Calculated properties

formula & symmetry & system & functional & remark & result & measured \\
\hline
CoCuFe$_{4}$O$_{8}$ & F$\bar{4}$3m & - & GGA-PBEsol & - & density of electronic states g(E) within roughly 0.4 eV on either side of the Fermi level 0.783 states/eV per atom; spin polarisation near the Fermi level -87.06 %; largest local spin magnetic moment μ$_{spin}$ 2.179 μB; CuFe$_{2}$O$_{4}$–CoFe$_{2}$O$_{4}$ mixing energy (I41/amd endmembers as reference) -6.511 meV per atom & - \\
C15 ZrCo$_{2}$ & Fd$\bar{3}$m & Fe$_{Co}$, 1 in every 16 substituted & r²SCAN & - & spin polarisation near the Fermi level -10.12 %; largest local spin magnetic moment μ$_{spin}$ 2.542 μB & - \\
GaInO$_{3}$ & R$\bar{3}$ & - & GGA-PBEsol & - & mean atomic volume 11.2 Å3/atom & GaInO3 (P63/mmc): volume 11.42 Å³/atom (diffraction) \\
HfTiZr$_{2}$O$_{8}$ & C222 & - & GGA-PBEsol & - & ρ$_{calc}$ 5.552 g/cm^3; mean nearest-neighbor separation 2.005 Å; lattice parameter a 5.557 Å; lattice constant b 10.39 Å; c-axis lattice parameter 5.563 Å; average distance d$_{avg}$ from Hf to the 6 nearest atoms 2.069 Å & - \\
Re$_{2}$C & P6$_{3}$/mmc & Ag$_{Re}$, 1 in every 16 substituted & RPBE & - & density of electronic states g(E) within roughly 0.4 eV on either side of the Fermi level 0.359 states/eV per atom & - \\
(100)-oriented BaCdAsF surface & P4/nmm & slab thickness = 8.8 Å & PET-MAD-S 1.6 (machine-learned potential) & - & E$_{surf}$ 0.68 J/m2 & - \\
TiSSe & R3m & ultrathin sheet, 1L nanosheet & PW91 & - & E$_{vac}$ − E$_{CBM}$ 5.73 eV & - \\
(100)-oriented TiPdSi$_{2}$ surface & Pmn2$_{1}$ & slab thickness = 3.9 Å & LDA & - & density of electronic states g(E) within roughly 0.2 eV on either side of the Fermi level 0.685 states/eV per atom & - \\
SnPb$_{3}$S$_{2}$Se$_{2}$ & - & ultrathin sheet & LDA & doubtful & E$_{vac}$ − E$_{VBM}$ 4.78 eV & - \\
InGa3As4 & Cm & (010) surface, 6.1 Å film & GGA-PBEsol & - & E$_{surf}$ 0.59 J/m2 & - \\
L12 TiPd3 & Pm-3m & (111) surface, 8.9 Å film & MACE-MPA-0 (machine-learned potential) & - & E$_{surf}$ 1.50 J/m2 & - \\
CsSrBrCl2 & P4mm & - & rev-vdW-DF2 & doubtful & hole effective mass (harmonic mean over directions) 1.998 m0 & - \\
Ba$_{3}$Sr$_{3}$PbSnO$_{2}$ & P$\bar{4}$m2 & - & GGA-PBE & doubtful: it includes the strain energy of another functional's geometry & Sr$_{6}$PbSnO$_{2}$–Ba$_{6}$PbSnO$_{2}$ mixing energy (P4/mmm endmembers as reference) 16.21 meV per atom & - \\
Heusler Ru$_{2}$FeSn & - & neutral v$_{Ru}$, supercell of 32 atoms & r²SCAN+rVV10 & - & density of electronic states g(E) within roughly 0.4 eV on either side of the Fermi level 0.479 states/eV per atom; spin polarisation near the Fermi level 26.58 %; net spin magnetisation per cell 33.65 μB; largest local spin magnetic moment μ$_{spin}$ 3.278 μB & - \\
ordered In$_{0.5}$Ga$_{0.5}$As & P3m1 & - & r²SCAN & - & lattice parameter a 4.150 Å; c-axis lattice parameter 13.73 Å; ρ$_{calc}$ 5.421 g/cm^3; mean nearest-neighbor separation 2.519 Å; shortest interatomic distance d$_{min}$ 2.457 Å & - \\
3R-molybdenum disulfide & R3m & ultrathin sheet, 4-layer slab & PBE+D3(BJ) & doubtful & E$_{vac}$ − E$_{VBM}$ 5.08 eV & MoS2 (2H monolayer, P63/mmc): ionisation energy 6.02 eV (monolayer, UPS) \\
(001)-oriented Nb$_{2}$W$_{5}$ surface & C2/m & slab thickness = 10.5 Å & r²SCAN & - & work function 3.84 eV & - \\
Li2GaPTe & P4/mmm & (110) surface, 10.1 Å film & GGA-PBE & doubtful: it includes the strain energy of another functional's geometry & E$_{surf}$ 0.22 J/m2 & - \\
LiAl$_{3}$ & - & (100) thin film, ~10 Å thick, outermost Al replaced by Mg & PW91 & - & work function 3.85 eV & - \\
ordered Ta$_{0.25}$Nb$_{0.75}$P & C2 & - & vdW-DF-C09 & - & calculated gap between the highest occupied and lowest unoccupied levels 0.000 eV & - \\
Ga$_{4}$AlPAs$_{4}$ & P1 & neutral v$_{Ga}$ (site 3 of 4), 30-atom simulation cell, with respect to the elemental phases & MACE-MPA-0 (machine-learned potential) & - & energy of formation 2.69 eV & - \\
Ti$_{3}$MoSi$_{8}$ & C222 & neutral v$_{Ti}$ (site 2 of 2), supercell of 36 atoms & GGA-PBEsol & - & average outward breathing displacement of the defect's nearest neighbours -0.054 Å; maximum atomic displacement in the host lattice 0.160 Å & - \\
ordered In$_{0.5}$Ga$_{0.5}$Se & R3m & - & PBE+D3 & - & average electron effective mass 0.07 m0 & - \\
BaPtSi$_{3}$ & I4mm & Co$_{Pt}$, 1 in every 5 substituted & GGA-PBEsol & - & density of electronic states g(E) within roughly 0.4 eV on either side of the Fermi level 0.333 states/eV per atom & - \\
TiZrCN & R3m & Sn$_{Ti}$, 14.3% Sn substitution & LAK & - & density of electronic states g(E) within roughly 0.4 eV on either side of the Fermi level 0.280 states/eV per atom & - \\
MgCdS2 & P3m1 & (11-20) surface, 6.2 Å film & GGA-PBE & - & mean nearest-neighbor separation 2.436 Å; separation of the film's two opposite outermost atomic planes 4.455 Å; shortest interatomic distance d$_{min}$ 2.387 Å & - \\
BaMgF2Cl2 & Cm & O substituting for Cl (site 2 of 4), 1 in 8 & r²SCAN & - & net spin magnetisation per cell 1 μB; largest local spin magnetic moment μ$_{spin}$ 0.671 μB & - \\
LiBiO3 & R-3c & - & GGA-PBE & doubtful: it includes the strain energy of another functional's geometry & formation energy from the elements -1.13 eV atom⁻¹ & - \\
(100)-oriented IrCoGeSi surface & P2$_{1}$ & slab thickness = 13.8 Å & GGA-PBEsol & - & calculated VBM–CBM gap 0.00 eV & - \\
ScInSi$_{2}$O$_{7}$ & C2 & - & LDA & - & average electron effective mass 0.54 m0 & - \\
Hf3Zr4N7 & P-1 & C substituting for N (next to 6 Zr), 1 in 14 & r²SCAN & - & lattice parameter a 3.227 Å; lattice constant b 7.225 Å; c-axis lattice parameter 7.936 Å; average distance from the dopant site to its 6 nearest neighbors 2.259 Å; per-atom volume change ΔV/V$_{0}$ 0.647 % & - \\
SnGeSi$_{4}$N$_{8}$ & R3m & neutral v$_{N}$ (next to 3 Si and 1 Sn), 28-atom simulation cell, with respect to the elemental phases & WC & doubtful: it includes the strain energy of another functional's geometry & energy of formation 3.10 eV & - \\